Simulation summary

DFT-r2SCAN predicts that MoGaO3 [P21/m] (remark: not the ground state) has a volume of 13 Å^3/atom. PET-MAD-S 1.6 (machine-learned potential) predicts that CsPH2 [Imm2, #44] has a volume of 26 Å^3/atom. PET-MAD-S 1.6 (machine-learned potential) predicts that CdThF6 [Fm-3m] has a volume of 22 Å^3/atom. GAM gives Bi2SeS [R3m, #160] a volume of 29 Å^3/atom. SevenNet-l3i5 (machine-learned potential) gives HfZr2PbO8 [I-42m, #121] (at p = 7.5 GPa) a volume of 11 Å^3/atom. optPBE-vdW gives Li2Po [Fm-3m] a volume of 25 Å^3/atom. EAM (force field) predicts that Pt4PdAu [P2/m, #10] has a volume of 15 Å^3/atom. PET-OMat-S (machine-learned potential) predicts that LiTiRhPb [F-43m, #216] (uniaxially strained by +1% along [001]) has a volume of 16 Å^3/atom. DFT-r2SCAN gives KRb3Sr4Bi3As [I4mm, #107] a volume of 46 Å^3/atom. r²SCAN+D4 predicts that Mg2Hg2ZnTe5 [R3m, #160] has a volume of 33 Å^3/atom. vdW-DF3-opt1 gives PbWO3 [Pm-3m] a volume of 13 Å^3/atom. r²SCAN+SOC gives Pt3Zn [I4/mmm] a volume of 15 Å^3/atom. Experimentally, Pt3Zn (Pm-3m) has a volume of 14.75 Å³/atom (diffraction).